According to r2SCAN+D3(BJ), Se in Cmme (at p = 4.5 GPa) (remark: doubtful: the cell's symmetry or starting geometry may have kept it from a lower structure) has a volume of 22.2 Å³ per atom. As measured, Se (P21/c) at ambient pressure has a volume of 30.28 Å³/atom (diffraction).
At the MEAM (force field) level, MnFe4 in C2/m (ε_biax = +3.6% in the (001) plane) shows an energy relative to the unstrained cell of 28.91 meV/atom and a mean in-plane stress, positive in tension of 10.19 GPa.